1. Pb2SSe (R-3m): DFT (PBEsol) cell length a 4.241 Å, unit-cell edge length c 20.82 Å
2. As3PTa4 (C2), As-site Sb (SbAs) (site 2 of 2), site fraction 1/12: PBE0+D3(BJ) (remark: doubtful) calculated energy gap between occupied and unoccupied states 0.822 eV
3. CSi3 (R3m), (11-20) face, film thickness 8.2 Å: DFT (PBEsol) specific surface energy 1.03 J m⁻²
4. D024 HfPd3 (P6_3/mmc): DFT (PBE) average volume per atom 16.1 A^3/atom; vs measured: volume 15.57 Å³/atom (diffraction)
5. rock-salt scandium monosulfide (Fm-3m): SevenNet-0 (machine-learned potential) formation energy -1.89 eV atom⁻¹; vs measured: formation enthalpy -413 kJ/mol, or -2.14 eV/atom (powder, 298 K, mass-loss Knudsen effusion)
6. Mn3Sn, (0001) film, approximately 8 Å thick: DFT (PBEsol) magnetization M 1.61 Bohr magnetons per atom
7. Ge5N8Si (I-4), Ge-site Bi (BiGe) (site 2 of 2), site fraction 1/10: DFT (PBE) (remark: doubtful: the moment doesn't fit the electron count, so bands are partly filled on this k-mesh) total spin moment per cell 0.778 μ_B, maximum site-projected spin moment 0.101 μ_B
8. CdIn2Se4 (P-42m), P substituting for Se, 1 in 16: DFT-LDA total spin moment per cell 1 μ_B, maximum site-projected spin moment 0.627 μ_B
9. AgBa2Sb (Fm-3m), (110) face, film thickness 14.8 Å: DFT (PBE) IP 2.95 eV
10. Mo2S6W (Cm), sheet, 1 ML: HSE06@PBE IP 5.99 eV
11. SnSi3C4 (P3m1), (11-20) surface, 8.1 Å film: hybrid DFT (HSE06) electron affinity 4.46 eV
12. O7ScSi2Y (C2), neutral Li at an interstitial site (Li_i), 33-atom cell, μ_i = μ_i(pure element): AM05 (remark: doubtful: it includes the strain energy of another functional's geometry) ΔE_f 1.51 eV
13. MgTe5Zn4 (Cm), Te-site Br (BrTe) (site 5 of 5), site fraction 1/15: DFT (PBEsol) (remark: doubtful) substitutional energy 0.74 eV
14. N3Sc2Y (Immm), (010) face, film thickness 6.9 Å: DFT (PBEsol) electron affinity 3.29 eV
15. BaSn (Cmcm), (001) face, film thickness 14.2 Å: AM05 (remark: doubtful) DOS near E_F (about ±0.2 eV) 0.503 states/eV per atom
16. Cd2PCl (P3m1), (11-20) surface, 8.6 Å film: hybrid DFT (HSE06) calculated band-gap energy 1.70 eV
17. wurtzite cadmium(II) sulfide (P6_3mc), (10-10) face, film thickness 7.1 Å: DFT (PBEsol) specific surface energy 0.38 J m⁻²
18. hcp Pb (P63/mmc), (0001) surface, 8.8 Å film: DFT-LDA specific surface energy 0.51 J m⁻²; vs measured: Pb (Fm-3m): mean surface energy 0.56 J/m² (generally measured just below the melting point)
19. MoSi2-type AlAu2 (I4/mmm), (001) face, film thickness 4.4 Å: DFT (PBE) vacuum work function 4.67 eV
20. Bi2GdLaPt2 (P-4m2): hybrid DFT (HSE06) calculated band-gap energy 0.00 eV
21. MoS4W (P-6m2), Mo-site Sc (ScMo), 11.1% Sc-doped, under -0.5% (0001) epitaxial strain: GFN1-xTB (tight binding) calculated widest gap in the density of states around E_F 0.505 eV, calculated energy gap between occupied and unoccupied states 0.000 eV; vs measured: undoped MoS4W (alloy, P63/mmc): band gap 1.4 eV (photoluminescence at ambient conditions)
22. GaInSe2 (R3m), Se-site Sb (SbSe) (next to 3 In), dopant: Sb, 12.5%: PBE+D3(BJ) cell length a 3.915 Å, unit-cell edge length c 24.37 Å, mean distance between the dopant and its 3 nearest neighbours 2.803 Å, change in average atomic volume 1.223 %
23. indium(III) antimonide, (110) film, approximately 12 Å thick, with P on the outermost Sb sites: DFT (r2SCAN) electron affinity 4.53 eV
24. NbAl (Cmmm), (010) surface, 6.4 Å film: DFT (PBEsol) average nearest-neighbor distance 2.770 Å, z_max − z_min of the slab's atomic positions 4.225 Å, smallest interatomic separation 2.769 Å